Computed values

## (112̄0)-oriented TiNbAlC surface (P6̄m2), thickness t = 4.6 Å
DFT-PBEsol results
DOS within ~0.2 eV of E_F: 0.760 states/eV per atom

## RuNi2Al3 (Cmmm), (100) surface, 4.0 Å film
DFT-PBEsol results
γ_surf: 2.21 J/m2

## KNbO₃ (Pm), substitutional Hf impurity at the Nb site, +2.25% biaxial strain in the (001) plane, 1/6 doping
hybrid DFT (HSE06) results
computed widest band gap in the vicinity of the Fermi level: 3.255 eV
computed energy gap between occupied and unoccupied states: 0.000 eV

## RuAg2 (Fm-3m), (111) surface, 7.2 Å film
DFT-PBEsol results
net magnetic moment μ: 0.67 μB per atom

## Na₃VO₄ (I4̄2m), neutral vanadium-on-Na antisite (site 1 of 2), 32-atom supercell at +2.4% equibiaxial strain parallel to (001), pure elements as reservoirs
DFT-PBEsol results
energy of formation: 2.45 eV

## C54 TiGe2 (Fddd)
PBE+rVV10L results
DOS within ~0.2 eV of E_F: 0.371 states/eV per atom

## HfSSe (P3m1), sheet, 1 layer
PBE+D3(BJ) results
formation energy: -1.42 eV/atom

## (110)-oriented Ag surface (Fm3̄m), thickness t = 13.2 Å
SCC-DFTB (tight binding) results
DOS within ~0.2 eV of E_F: 0.325 states/eV per atom

## (112̄0)-oriented Ge₂Si surface (P3m1), H-capped slab of thickness 7.9 Å
HSE06@PBE results
computed band-gap energy: 1.83 eV

## (100)-oriented AlWMo surface (I4mm), thickness t = 4.8 Å
optB88-vdW results
computed band-gap energy: 0.00 eV

## InGaS₂ (R3m)
rev-vdW-DF2 results
hole effective mass m_h* harmonically averaged over directions: 0.283 mₑ

## (112̄0)-oriented TiAl surface (P6̄m2), thickness t = 4.3 Å
DFT-PBE results
DOS within ~0.2 eV of E_F: 1.132 states/eV per atom

## Mo (Im-3m)
r2SCAN+D3(BJ)-ATM results
atomic volume: 15.5 A^3/atom
experimental value: volume = 15.58 Å³/atom (diffraction)

## 1T-HfSe₂, freestanding sheet, number of layers: 4
PBE0@PBE results
computed band-gap energy: 1.79 eV
experimental value: bulk HfSe2 (P-3m1): band gap = 1.13 eV

## InGa₂Al₃As₃P₃ (P1)
DFT-PBEsol results
m_e*: 0.11 mₑ

## Co2NiSi6 (Immm)
DFT (LDA) results
DOS within ~0.2 eV of E_F: 0.250 states/eV per atom

## NbWS₃Se (P3m1)
optB88-vdW results
remark: doubtful
DOS within ~0.4 eV of E_F: 0.395 states/eV per atom

## Li₂TaNbO₆ (R3̄)
MACE-MPA-0 (machine-learned potential) results
remark: without LO-TO splitting
top zone-centre optical mode: 883 1/cm

## BAs (P3m1), freestanding sheet, 1-layer slab
PW91 results
conduction band minimum below the vacuum level: 4.19 eV

## (101̄0)-oriented Na₂AgSn surface (P6₃/mmc), thickness t = 4.2 Å
WC results
work function Φ: 2.43 eV

## Cd₃Hg₃SSe₅ (P3m1), substitutional Br impurity at the Se site (site 3 of 5), substituted fraction x = 1/15
DFT-PBEsol results
substitution energy: 0.09 eV

## (001)-oriented rutile SnO₂ surface, thickness t = 8.1 Å
optB86b-vdW results
ionization potential (IP): 6.58 eV
experimental value: SnO2 (P42/mnm): ionisation energy = 7.9 eV (valence band maximum relative to vacuum)

## (110)-oriented rocksalt AgCl surface (Fm3̄m), thickness t = 9.6 Å
PBE+D3 results
conduction band minimum below the vacuum level: 4.52 eV
experimental value: AgCl (Fm-3m): electron affinity = 3 eV

## CdCl2 (R-3m), sheet, 1 layer
DFT (r2SCAN) results
ionization potential (IP): 8.35 eV

## B1 PbTe, substitutional In impurity at the Pb site, substituted fraction x = 1/16
DFT (LDA) results
remark: doubtful
total spin magnetic moment of the cell: 0.007 μ_B
max. atomic spin moment m_s: 0.001 μ_B

## (101̄0)-oriented LiC₆ surface (P6/mmm), thickness t = 11.2 Å
DFT-PBEsol results
average nearest-neighbor distance: 1.510 Å
height difference between the highest and lowest nuclei in the film: 9.822 Å
shortest nearest-neighbor distance: 1.294 Å

## (0001)-oriented Pt₂Al₃ surface (P3̄m1), thickness t = 5.2 Å
EAM (force field) results
γ_surf: 0.87 J/m2

## Nb2TaCN2 (I4mm)
DFT-PBEsol results
atomic volume: 10.7 A^3/atom

## Ni4GeSi (Pmn21), (100) surface, 3.7 Å film
DFT-PBEsol results
work function Φ: 4.83 eV

## InSbTe₃ (R3m), freestanding sheet, number of layers: 3
PBE+D3(BJ) results
cleavage energy E_cl: 0.49 J/m2

## (010)-oriented CdZnSSe surface (Pmc2₁), thickness t = 21.1 Å
DFT (r2SCAN) results
ionization potential (IP): 5.89 eV

## (010)-oriented PdNiGe₂ surface (Pmc2₁), thickness t = 18.0 Å
DFT (r2SCAN) results
DOS within ~0.2 eV of E_F: 0.403 states/eV per atom